Simulation summary

DFT (LDA) run on trigonal WSSe (P3̄m1), sheet, N = 2 layers finished: direction-averaged hole mass mh (harmonic mean) = 0.744 m0
DFT (PBEsol) run on SnPtTe4 (Imma), (110) surface, 8.5 Å film finished: mean nearest-neighbor separation = 2.693 angstrom, slab thickness d between the centres of the outermost atoms = 6.119 angstrom, separation of the closest pair of atoms = 2.609 angstrom
DFT (PBEsol) run on orthorhombic Fe₂CoNi (Pmmm) finished: D(E) averaged from about 0.4 eV below to about 0.4 eV above EF = 1.125 states/eV per atom, degree of spin polarisation around EF = -28.11 %, largest on-site spin moment = 2.484 μB
DFT (PBEsol) run on Cs4F2ICl (P4/m), Se substituting for Cl, 1 in 4 finished: M_tot per cell = 0.999 μB, largest on-site spin moment = 0.741 μB
HSEsol run on Sm-123 (SmBCO) finished: largest on-site spin moment = 4.921 μB
DFT (PBEsol) run on beta-tridymite SiO2 (P63/mmc) finished: cell volume per atom = 17.1 Å³ per atom; vs expt.: volume = 15.23 Å³/atom (diffraction)
WC run on monoclinic ReMoS₂Se₂ (C2/m), sheet, N = 2 layers finished: D(E) averaged from about 0.2 eV below to about 0.2 eV above EF = 0.398 states/eV per atom
HSE06@PBE run on rhombohedral GeSe (R3m), sheet, 2 layers (remark: doubtful) finished: conduction band minimum below the vacuum level = 4.34 eV; vs expt.: GeSe (Pnma): electron affinity = 4.27 eV (ionisation energy less the band gap)